Compound & Symmetry & Case & Method & Remark & Result & lab value \\
\hline
Se$_{5}$Sn$_{2}$ & C2/m, No. 12 & - & PBEsol & - & ΔH$_{f}$ -0.16 eV per atom & - \\
AuPdRuV & Pmmm, No. 47 & - & PBEsol & - & calculated band gap 0.00 eV & - \\
BaGe$_{2}$PdSi & I4mm, No. 107 & biaxially strained by +1% in the (100) plane & r2SCAN & - & lattice constant c 10.30 angstrom; density 6.502 g cm⁻³; average nearest-neighbor distance ⟨d$_{NN}$⟩ 2.720 angstrom; shortest bond length from Ge to its first coordination sphere 2.550 angstrom; longest center-to-vertex distance in the Ge coordination polyhedron 2.696 angstrom; perpendicular strain ε$_{⊥}$ along the (100) normal -0.933 % & - \\
AlInRaTe$_{4}$ & I222, No. 23 & ε_[100] = +1.2%, uniaxial & r2SCAN & - & volume 39.1 A^3/atom & - \\
Ir$_{2}$PtTi$_{3}$ & P4/mmm, No. 123 & biaxially strained by +1.2% in the (001) plane & HSE06 & - & volume 15.1 A^3/atom & - \\
Cs$_{2}$H$_{9}$Mg$_{3}$Rb & R-3m, No. 166 & ε_[11-20] = -2%, uniaxial & PBEsol & - & calculated direct band gap 3.348 eV & - \\
fergusonite LaNbO4 & C2/c & +1.6% uniaxial strain along [001], other dimensions held & PBEsol & - & elastic strain energy 2.291 meV per atom; uniaxial stress (tension positive) 3.285 GPa & - \\
trigonal barium disilicide & P-3m1, No. 164 & [0001]–[1-100] shear strain: +3.6% & PET-MAD-S 1.6 (machine-learned potential) & - & elastic strain energy 5.271 meV per atom; shear stress 1.747 GPa & - \\
Mo$_{3}$S$_{3}$SeTe$_{2}$ & Cm, No. 8 & - & HISS & - & calculated band gap 1.25 eV & - \\
In2O3 & Pbcn & -1.5% uniaxial strain along [010] & GW (G0W0 from PBE) & - & calculated direct band gap 1.953 eV & unstrained In2O3 (cubic, Ia-3): band gap = 2.8 eV \\
gallium(II) sulfide & R3m, No. 160 & - & PBEsol on HSE06 bands with spin–orbit coupling & - & μ$_{h}$,ab (300 K) 20.96 cm²/Vs; mobility of holes in the c direction at room temperature 158.9 cm²/Vs; mean in-plane hole mobility at room temperature (plane of strain) 20.96 cm²/Vs; mobility of holes along the normal to the strained plane at room temperature 158.9 cm²/Vs & GaS (P63/mmc): hole mobility = 80 cm²/(V s) (295 K), hole mobility = 80 cm²/(V s) \\
MgMn$_{2}$O$_{3}$ & Immm, No. 71 & - & MACE-MPA-0 (machine-learned potential) & not the ground state & G$_{VRH}$ 68.21 GPa; modulus of elasticity (Hill average) 178.4 GPa; highest Gamma-point phonon wavenumber of the calculated cell 409.0 cm⁻¹; isotropic Poisson ratio (VRH) 0.308; polycrystalline longitudinal sound velocity 7.368 km s⁻¹; v$_{t}$ (polycrystal) 3.883 km s⁻¹ & - \\
Ba$_{2}$H$_{7}$Mn & Cm, No. 8 & - & MS-B86bl & - & calculated direct band gap 1.577 eV & - \\
CsAlO2 & I41/amd & - & r2SCAN & - & volume 16.8 A^3/atom & CsAlO2 (Fd-3m): volume = 16.60 Å³/atom (diffraction) \\
TiNbWN$_{3}$ & Cm & - & BLYP & doubtful: it includes the strain energy of another functional's geometry & ΔH$_{f}$ -0.91 eV per atom & - \\
BiGaGe$_{2}$Te$_{5}$ & Cm, No. 8 & - & PBEsol & - & volume 30.1 A^3/atom & - \\